| Compound | Space group | Case | experiment | Functional | V/N [Å³ per atom] |
|---|---|---|---|---|---|
| Nb10C7 | C2/m | - | - | DFT (r2SCAN) | 13.0 |
| BiTa2S7 | P21/m | - | - | r²SCAN+rVV10 | 21.8 |
| CsMnAs | P4/nmm | - | - | r²SCAN+rVV10 | 28.2 |
| Ti4RuGe | P-3m1 | - | - | DFT (r2SCAN) | 15.5 |
| Bi2Mg9Te6 | P-4m2 | - | - | r²SCAN+rVV10 | 32.6 |
| ZnGeO2 | P212121 | - | - | DFT (r2SCAN) | 14.3 |
| Y9C | P63/mmc | - | - | DFT (r2SCAN) | 30.5 |
| Zr2Te3F2 | P21 | - | - | r²SCAN+rVV10 | 25.6 |
| SrMg3In | I4/mmm | - | - | DFT (r2SCAN) | 27.6 |
| LaWO5 | P-1 | - | - | r²SCAN+rVV10 | 13.1 |
| Dy2PdGeO6 | P-1 | - | - | DFT (r2SCAN) | 13.2 |
| ZrV2O6 | Pbca | - | - | r²SCAN+U | 10.5 |
| CoMnFeCrN4 | I-4 | - | - | DFT (r2SCAN) | 10.6 |
| Ga2V4S7 | R3m | - | - | DFT (r2SCAN) | 18.4 |
| LaAuRuO4 | Pmc21 | - | - | DFT (r2SCAN) | 13.8 |
| MgMn5Cr(PO4)6 | P1 | - | - | r²SCAN+U | 12.1 |
| Ba2Cu2Se3 | P1 | - | - | DFT (r2SCAN) | 29.7 |
| VNiGe | Pnma | - | - | DFT-PBEsol | 12.6 |
| WFeB | Pnma | no spin | - | DFT (r2SCAN) | 10.2 |
| AgScIr2O6 | R3 | - | - | DFT (r2SCAN) | 11.8 |
| dimolybdenum nitride | P63/mmc | - | Mo2N (I41/amd): volume 11.76 Å³/atom (diffraction) | r²SCAN+rVV10 | 11.9 |
| Ba4MnFeNbSbO12 | P42mc | - | - | DFT (r2SCAN) | 13.4 |
| Cu2NiIn | C2/m | spin polarization neglected | - | DFT (r2SCAN) | 14.1 |
| AuZn2Bi | P4/mmm | - | - | r²SCAN+rVV10 | 19.6 |
| Zn5Te3Se2 | P-4m2 | - | - | r²SCAN+rVV10 | 25.7 |
| Cr2Si | C2/m | - | - | DFT (r2SCAN) | 11.9 |
| TiTaO3F3 | R3 | - | - | DFT (r2SCAN) | 14.2 |
| PbScO(BO3) | Pnma | - | - | r²SCAN+U+rVV10 | 13.3 |
| InTaS4 | P2/m | - | - | r²SCAN+rVV10 | 22.1 |
| CsIn2 | Pm-3m | - | - | DFT (r2SCAN) | 45.3 |
| La5Th8PuAm | P3m1 | - | - | DFT (r2SCAN) | 33.4 |
| Fe3Sb2 | P21/m | - | - | r²SCAN+rVV10 | 16.9 |